formula, space group, functional, result, measured
Mg2Ni3Zn, "P63/mmc, #194", r²SCAN, ratio of the two largest principal plasma energies (smaller/larger) 0.73; solar absorptivity of a planar surface 35 %; visible light transmittance of a film 10 nm thick 31.7 %; −ε1/ε2 at 555 nm 0.71; reflectance at 555 nm 62 %; absolute reflectance anisotropy between polarizations at 555 nm 12 points, -
Zn3BeTe4, "P-43m, #215", r2SCAN+rVV10, lowest Γ-point optical vibrational wavenumber 59 1/cm; top of the phonon spectrum at Γ with the LO–TO correction applied 428 1/cm; mean polar phonon frequency 168 1/cm, -
AgZnGaS3, "Cm, #8", "AMSET without the carriers' screening of phonons (r2SCAN's bands fitted to HSE06's, with spin-orbit coupling)", "relative contribution of polar optical phonons to hole scattering in the pure crystal at 600 K 93 %; AMSET peak σS² along the most favorable axis divided by σS² along the least favorable axis at equal p-type doping and 600 K 73.0; maximum p-type power factor along the best axis at 600 K from AMSET 18.9 μW/(cm K²); p-type conductivity at p = 10¹⁹ cm⁻³ and 600 K (AMSET) 9 S/cm; μh (p = 10¹⁹ cm⁻³, 600 K, AMSET) 6 cm²/Vs", -
TiAsTe, "Immm, #71", r2SCAN+D4, mass per unit volume 6.91 g/cc; energy above the lowest-energy combination of other phases -7 meV per atom; DOS(EF) 0.11 per eV per atom, -
stillwellite-type LaSiBO5, "P31, #144", HSE, atomic volume 11.5 A^3/atom, volume 11.33 Å³/atom (diffraction)
chalcopyrite CdSiSb2, -, r2SCAN+rVV10, "r2SCAN-BTE phonon thermal conductivity at 300 K, maximised over all directions 6.05 W/(m·K)", -
Li2BaPb3, "P6/mmm, #191", r²SCAN, ΔHf -0.51 eV per atom, -
Nb4ZnSi(3 3 2) surface, "P4/mcc, #124", r²SCAN, E_vac − EF 4.19 eV, -
HgInPSe, "R3m, #160", r2SCAN+rVV10, mass per unit volume 6.54 g/cc; energy above the lowest-energy combination of other phases 29 meV per atom; atomisation energy per atom 2.72 eV per atom, -
orthorhombic perovskite calcium hafnate, -, r²SCAN, calculated Kane energy EP of the lowest direct interband transition 0.59 eV, -
MgCd3Te4, Amm2, HSE06 with independent particles, ε∞ (HSE06-IPA) 6.20; α at 248 nm based on the HSE06 electronic structure 77.39 per μm, -
Nb6AlSn(2 2 1) surface, "Pm-3, #200", r²SCAN, E_vac − EF 3.92 eV, -